Simulation summary

## KNiTeO6 [P312]
r2SCAN+rVV10 results
max. atomic moment: 0.24 Bohr magnetons
magnetisation μ0M: 0.09 T
absolute spin polarisation at the Fermi level: 100 %
energy of the lowest non-ferromagnetic order relative to the ferromagnetic state: 0.0 meV per magnetic atom

## monoclinic RhFeF8 [C2/m, No. 12]
DFT (r2SCAN) results
max. atomic moment: 4.01 Bohr magnetons
magnetisation μ0M: 0.00 T
energy of the lowest non-ferromagnetic order relative to the ferromagnetic state: -37 meV per magnetic atom

## rhombohedral ZnCo2Fe2 [R-3m, No. 166]
DFT (r2SCAN) results
max. atomic moment: 2.87 Bohr magnetons
magnetisation μ0M: 1.77 T
absolute spin polarisation at the Fermi level: 40 %
energy of the lowest non-ferromagnetic order relative to the ferromagnetic state: 161.2 meV per magnetic atom

## tetragonal Co2RbO4 [I-4, No. 82]
hybrid DFT (HSE06) results
max. atomic moment: 3.03 Bohr magnetons
magnetisation μ0M: 0.09 T
energy of the lowest non-ferromagnetic order relative to the ferromagnetic state: -563 meV per magnetic atom

## Bi2CoFeO6 [P2/c]
r2SCAN+U results
max. atomic moment: 3.75 Bohr magnetons
magnetisation μ0M: 0.00 T
energy of the lowest non-ferromagnetic order relative to the ferromagnetic state: -162 meV per magnetic atom

## tetragonal BiEu4SbO [I4mm, No. 107]
r2SCAN+rVV10 results
max. atomic moment: 6.89 Bohr magnetons
magnetisation μ0M: 1.63 T
absolute spin polarisation at the Fermi level: 100 %
energy of the lowest non-ferromagnetic order relative to the ferromagnetic state: 5 meV per magnetic atom

## monoclinic FeNi3Zn2O8 [C2/m, No. 12]
DFT (r2SCAN) results
max. atomic moment: 3.11 Bohr magnetons
magnetisation μ0M: 0.01 T
absolute spin polarisation at the Fermi level: 50 %
energy of the lowest non-ferromagnetic order relative to the ferromagnetic state: -29 meV per magnetic atom

## monoclinic NiFeAs2 [P2_1/m, No. 11]
DFT (r2SCAN) results
max. atomic moment: 2.19 Bohr magnetons
magnetisation μ0M: 0.00 T
absolute spin polarisation at the Fermi level: 0.0 %
energy of the lowest non-ferromagnetic order relative to the ferromagnetic state: -61 meV per magnetic atom

## tetragonal TcMnSr2O6 [P4/mmm, No. 123]
r2SCAN+U results
max. atomic moment: 2.85 Bohr magnetons
magnetisation μ0M: 0.00 T
absolute spin polarisation at the Fermi level: 0.0 %
energy of the lowest non-ferromagnetic order relative to the ferromagnetic state: -13 meV per magnetic atom

## LuCrO4 [I41/amd]
DFT (r2SCAN) results
max. atomic moment: 0.81 Bohr magnetons
magnetisation μ0M: 0.15 T
absolute spin polarisation at the Fermi level: 100 %
energy of the lowest non-ferromagnetic order relative to the ferromagnetic state: 14 meV per magnetic atom

## monoclinic Fe5Na2O8 [C2, No. 5]
DFT (r2SCAN) results
max. atomic moment: 3.44 Bohr magnetons
magnetisation μ0M: 0.23 T
energy of the lowest non-ferromagnetic order relative to the ferromagnetic state: -382 meV per magnetic atom

## tetragonal MnLi4Cl5 [P4/nmm, No. 129]
r2SCAN+U+rVV10 results
max. atomic moment: 4.71 Bohr magnetons
magnetisation μ0M: 0.00 T
absolute spin polarisation at the Fermi level: 0.0 %
energy of the lowest non-ferromagnetic order relative to the ferromagnetic state: -105 meV per magnetic atom

## tetragonal NiCsO2 [I4/mcm, No. 140]
DFT (r2SCAN) results
remark: the magnetic order is undecided
max. atomic moment: 1.18 Bohr magnetons
magnetisation μ0M: 0.34 T
absolute spin polarisation at the Fermi level: 68 %
energy of the lowest non-ferromagnetic order relative to the ferromagnetic state: 0.0 meV per magnetic atom

## monoclinic MoTl3Br5 [C2/m, No. 12]
r2SCAN+U results
max. atomic moment: 2.89 Bohr magnetons
magnetisation μ0M: 0.00 T
energy of the lowest non-ferromagnetic order relative to the ferromagnetic state: -44 meV per magnetic atom

## tetragonal GaPt2USi [P4/nmm, No. 129]
DFT (r2SCAN) results
max. atomic moment: 2.43 Bohr magnetons
magnetisation μ0M: 0.00 T
absolute spin polarisation at the Fermi level: 0.0 %
energy of the lowest non-ferromagnetic order relative to the ferromagnetic state: -16 meV per magnetic atom

## trigonal Sn2ZnCuEu2 [P3m1, No. 156]
DFT (r2SCAN) results
max. atomic moment: 6.79 Bohr magnetons
magnetisation μ0M: 0.00 T
absolute spin polarisation at the Fermi level: 0.0 %
energy of the lowest non-ferromagnetic order relative to the ferromagnetic state: -13 meV per magnetic atom

## Mn4TaS8 [P3m1]
DFT (r2SCAN) results
max. atomic moment: 3.84 Bohr magnetons
magnetisation μ0M: 0.00 T
absolute spin polarisation at the Fermi level: 0.0 %

## cubic Pd3FeH4 [Pm-3m, No. 221]
DFT (r2SCAN) results
remark: the magnetic order is undecided
max. atomic moment: 2.85 Bohr magnetons

## triclinic LiFeAsO4F [P-1, No. 2]
r2SCAN+U results
max. atomic moment: 4.06 Bohr magnetons
magnetisation μ0M: 0.00 T
energy of the lowest non-ferromagnetic order relative to the ferromagnetic state: -36 meV per magnetic atom

## tetragonal Fe4CaRbP4 [P4/mmm, No. 123]
DFT (r2SCAN) results
max. atomic moment: 2.20 Bohr magnetons
magnetisation μ0M: 0.00 T
absolute spin polarisation at the Fermi level: 0.0 %
energy of the lowest non-ferromagnetic order relative to the ferromagnetic state: -104 meV per magnetic atom

## CrMnP8 [P1]
r2SCAN+rVV10 results
max. atomic moment: 1.15 Bohr magnetons
magnetisation μ0M: 0.08 T
absolute spin polarisation at the Fermi level: 100 %
energy of the lowest non-ferromagnetic order relative to the ferromagnetic state: 19.3 meV per magnetic atom

## monoclinic ZrCu3Cs2F12 [P2_1/m, No. 11]
DFT (r2SCAN) results
remark: the magnetic order is undecided
max. atomic moment: 0.76 Bohr magnetons
magnetisation μ0M: 0.04 T
energy of the lowest non-ferromagnetic order relative to the ferromagnetic state: -30 meV per magnetic atom

## cubic MnB [Pm-3m, No. 221]
DFT-PBE results
max. atomic moment: 0.96 Bohr magnetons
magnetisation μ0M: 0.71 T
absolute spin polarisation at the Fermi level: 7 %
energy of the lowest non-ferromagnetic order relative to the ferromagnetic state: 8 meV per magnetic atom
lab value: MnB (Pnma): saturation moment per atom 0.96 μB

## FeOsO4 [P2/c]
DFT (r2SCAN) results
max. atomic moment: 3.69 Bohr magnetons
magnetisation μ0M: 0.37 T
absolute spin polarisation at the Fermi level: 28 %
energy of the lowest non-ferromagnetic order relative to the ferromagnetic state: 21 meV per magnetic atom

## tetragonal FeO [I4_1/acd, No. 142]
r2SCAN+U results
max. atomic moment: 3.39 Bohr magnetons
magnetisation μ0M: 0.00 T
energy of the lowest non-ferromagnetic order relative to the ferromagnetic state: -62 meV per magnetic atom
lab value: FeO (Fm-3m): ordered moment 4.03 μB (for Fe, for the composition Fe₀.₉₉O, at 8 K, by neutron diffraction, on a powder)

## inverse spinel Fe2CuO4 [Imma, No. 74]
hybrid DFT (HSE06) results
max. atomic moment: 3.95 Bohr magnetons
magnetisation μ0M: 0.16 T
lab value: Fe2CuO4 (phase not stated): saturation magnetisation 0.17 T (298 K)

## Mn2NiGaSn [P-6m2]
DFT (r2SCAN) results
max. atomic moment: 3.78 Bohr magnetons
magnetisation μ0M: 1.11 T
absolute spin polarisation at the Fermi level: 11 %
energy of the lowest non-ferromagnetic order relative to the ferromagnetic state: 11 meV per magnetic atom

## cubic WNaCs2Br6 [Fm-3m, No. 225]
r2SCAN+rVV10 results
max. atomic moment: 1.94 Bohr magnetons
magnetisation μ0M: 0.00 T
energy of the lowest non-ferromagnetic order relative to the ferromagnetic state: -9 meV per magnetic atom

## cubic PaO [Fm-3m, No. 225]
DFT (r2SCAN) results
max. atomic moment: 0.35 Bohr magnetons
magnetisation μ0M: 0.20 T
absolute spin polarisation at the Fermi level: 74 %
energy of the lowest non-ferromagnetic order relative to the ferromagnetic state: 19 meV per magnetic atom

## orthorhombic Ni3La4O9 [Immm, No. 71]
DFT (r2SCAN) results
max. atomic moment: 1.42 Bohr magnetons
magnetisation μ0M: 0.00 T
absolute spin polarisation at the Fermi level: 0.0 %
energy of the lowest non-ferromagnetic order relative to the ferromagnetic state: -51 meV per magnetic atom

## monoclinic Ag2Li4F11 [Cm, No. 8]
DFT (r2SCAN) results
max. atomic moment: 0.42 Bohr magnetons
magnetisation μ0M: 0.00 T
energy of the lowest non-ferromagnetic order relative to the ferromagnetic state: -19 meV per magnetic atom

## trigonal FeLaBa8 [P-3m1, No. 164]
DFT (r2SCAN) results
max. atomic moment: 2.94 Bohr magnetons
absolute spin polarisation at the Fermi level: 39 %